First-principles data

Q: What does AM05 give for Cd$_{2}$O$_{6}$SiSn [#146] (-2.4% (10$\bar{1}$0) biaxial strain) (remark: doubtful)?
A: The hole eff. mass (directional harmonic avg.) is 2.048 m_0.

Task: estimate the HSE06@PBE result for cubic GeI$_{3}$Rb.
Answer: calculated smallest valence-to-conduction band gap at the same k-point 0.838 eV

Q: What does PBEsol give for willemite-II N$_{4}$Si$_{3}$ [#220] (-1.5% (110) biaxial strain) (remark: without LO-TO splitting)?
A: The ω$_{max}$(Γ) is 955 cm-1.
Experimentally, unstrained N4Si3 (beta, P63/m) has a highest zone-centre phonon of 1045 cm⁻¹ (ceramic, 300 K, micro-Raman).

Task: estimate the SevenNet-0 (machine-learned potential) result for Li$_{2}$NbS$_{6}$Ta [#146] (remark: without LO-TO splitting).
Answer: ω$_{max}$(Γ) 448 cm-1

Q: What does PBE give for Al$_{2}$Ga$_{3}$N$_{6}$Sc [#156]?
A: The average volume per atom is 12 Å³ per atom.

Task: estimate the PBE result for wurtzite FH$_{4}$N (strained +6.75% in shear between [1$\bar{1}$00] and [0001]) (remark: without LO-TO splitting).
Answer: ω$_{max}$(Γ) 3085 cm-1
Experiment gives unstrained FH4N (P63mc) a highest zone-centre phonon of 2876 cm⁻¹ (powder, Raman spectroscopy).

Task: estimate the PBEsol result for Ba$_{2}$LaO$_{6}$Ta [#148].
Answer: average volume per atom 16 Å³ per atom

Q: What does PBEsol give for Co$_{6}$Ge$_{6}$Ta [#191]?
A: The theoretical density is 9.852 g/cm3, the mean nearest-neighbour distance is 2.425 Å, the a-axis lattice constant is 4.960 Å, the c-axis lattice parameter is 7.677 Å and the ⟨d⟩ from the Ta site to its 20 NNs is 2.995 Å.